{"compound": "2H-Au", "system": "(0001) surface plane, t_film = 12.0 Å", "method": "DFT-LDA", "mean density of states in a window of roughly ±0.2 eV centred on E_F [states/eV per atom]": 0.323}
{"compound": "CSi3", "space_group": "R3m", "system": "As dopant on a Si site (next to 3 C), sublattice concentration 1/21", "method": "GFN1-xTB (tight binding)", "mean density of states in a window of roughly ±0.4 eV centred on E_F [states/eV per atom]": 0.201}
{"compound": "SrCd2As2", "space_group": "P-3m1", "method": "DFT (PBEsol)", "unit cell dimension a [Å]": 4.441, "lattice parameter c [Å]": 7.337, "crystal density [g cm⁻³]": 6.125, "average nearest-neighbour interatomic distance [Å]": 2.797, "shortest nearest-neighbor distance [Å]": 2.710, "expt.": "a = 4.46, c = 7.42 Å"}
{"compound": "Li2Sn5", "space_group": "P4/mbm", "system": "(100) surface plane, t_film = 10.2 Å", "method": "DFT (PBEsol)", "average nearest-neighbour interatomic distance [Å]": 2.962, "slab thickness d between the centres of the outermost atoms [Å]": 9.167, "shortest nearest-neighbor distance [Å]": 2.931}